Calculated properties

PET-MAD-S 1.6 (machine-learned potential) gives PbNbCSn [#156] (at 3 gigapascals) a volume of 20 Å³ per atom.
GGA-PBEsol gives La2Au4GaSb [R-3m] (+1.2% biaxial strain in the (10-10) plane) a strain normal to the (10-10) plane of -1.810 %.
GGA-PBEsol predicts that a sheet of Cr2PbGeI2 (remark: doubtful) has a work function of 4.6 eV.
r²SCAN gives AuAg9In2 [#65] (-1.6% axial strain in the [100] direction) (remark: doubtful) an energy relative to the unstrained cell of 1.999 meV/atom.
r²SCAN predicts that rutile HfO2 has a calculated smallest direct gap of 4.556 eV. Measurements on HfO2 (monoclinic, P21/c) find a smallest direct gap of 5.61 eV (powder, 300 K, diffuse reflectance).
GGA-PBEsol predicts that Si2CGe [#8] (-1.2% axial strain in the [100] direction) has a longest distance from Ge to its first shell of neighbours of 2.404 Å and a mean transverse strain of 0.330 %.
GGA-PBEsol predicts that Th2Zn17 [#166] has a density of states within about 0.4 eV of the Fermi level of 0.254 states/eV per atom.
GGA-PBE gives TaSi3C4 [#8] ((100) in-plane biaxial strain of +0.5%) a density of states within about 0.2 eV of the Fermi level of 0.211 states/eV per atom, an energy relative to the unstrained cell of 0.279 meV/atom and a mean in-plane stress, positive in tension of 1.614 GPa.
DFT-LDA predicts that rhombohedral GeSe [R3m] has a lowest optical phonon at the zone centre (negative if imaginary) of 85.98 cm⁻¹.
HSE06@PBE gives Li2SrNb2O7 [I4/mmm] (+1.5% uniaxial strain along [001], other dimensions held) a calculated smallest direct gap of 3.946 eV.
GGA-PBE gives InTe [Fm-3m] (at 2 GPa) (remark: without LO-TO splitting) a top optical phonon of 90 cm⁻¹.
GGA-PBE gives Mg3CdZn2Te6 [#6] an energy of formation of -0.7 eV per atom.
revPBE+D3(BJ) gives a freestanding sheet of BN an electron affinity of 1.0 eV.
PBE+D3(BJ) gives ZrCl4 [#13] (remark: doubtful) a hole mass (harmonic mean over directions) of 1.853 m_e.
GGA-PBE gives Co4InTl [#187] a density of states within about 0.2 eV of the Fermi level of 1.763 states/eV per atom, a spin polarisation near the Fermi level of -67.90 % and a largest spin moment on one atom of 1.470 μB.
r²SCAN gives calcite CaCO3 a calculated band gap of 5.7 eV.
GGA-PBE gives FeNi2O4 [#227] ((001) in-plane biaxial strain of +0.5%) (remark: doubtful) a volume of 10 Å³ per atom.
SevenNet-l3i5 (machine-learned potential) gives ScPb2NbO6 [#25] an energy of formation of -2.2 eV per atom.
HSE06@PBE predicts that Sn2CO6 [C222] (at 12 GPa) has a calculated band gap of 3.1 eV.
GGA-PBEsol predicts that BaPd2As2 [P4/mmm] has an energy of formation of -0.8 eV per atom.
rigid-ion Morse (force field) gives Cu2O [#224] ((001) in-plane biaxial strain of +2.4%) an energy relative to the unstrained cell of -1.237 meV/atom and a mean in-plane stress, positive in tension of -0.661 GPa.
PBE+U predicts that RuCr2O6 [#136] has a volume of 11 Å³ per atom.
DFT-LDA predicts that cotunnite-type CaF2 (at 2.5 gigapascals) (remark: doubtful: it includes the strain energy of another functional's geometry) has an enthalpy relative to the fluorite structure of 14.79 meV/atom.
GGA-PBE gives YNbO4 [#115] a volume of 12 Å³ per atom. When YNbO4 (C2/c) is measured, the volume is 12.36 Å³/atom (diffraction).